Within WC, YHfNi2 (P4/mmm) is found to have a density of states within about 0.2 eV of the Fermi level of 0.847 states/eV per atom and a mean Fermi velocity of 3.744 10⁵ m/s.
V2CrS4Se2 (P3m1) was studied in r2SCAN+rVV10, where its net magnetic moment equals 0.4 μB per atom.
Within HSE06, AlIn3Ge4O14 (R-3m) is found to have a theoretical smallest direct gap of 3.450 eV.
C2N2Te2 (P212121) (at 2 GPa) was studied in rev-vdW-DF2 (remark: doubtful: two programs disagree under rev-vdW-DF2), where its hole mass (harmonic mean over directions) equals 2.164 m_e.
B1 tantalum monocarbide (-1.6% biaxial strain in the (001) plane) was studied in PBEsol, where its volume equals 11 Å³ per atom. Experimentally, unstrained TaC (Fm-3m) has a volume of 11.04 Å³/atom (diffraction).
Ta3CoBi (P21/m) was studied in PET-OMat-S (machine-learned potential), where its lowest optical phonon at the zone centre (negative if imaginary) equals 49.99 cm⁻¹.
Mn2Pb (P-62m) was studied in MACE-MPA-0 (machine-learned potential), where its shear modulus (Hill average) equals 16.65 GPa, its Young's modulus (Hill average) equals 45.93 GPa, its elastic constant C11 equals 79.30 GPa, its elastic constant C12 equals 61.82 GPa, its elastic constant C13 equals 44.50 GPa and its elastic constant C33 equals 109.6 GPa.
Within PET-OMat-S (machine-learned potential), WRh2Al3 (P4/mmm) is found to have a volume of 14 Å³ per atom.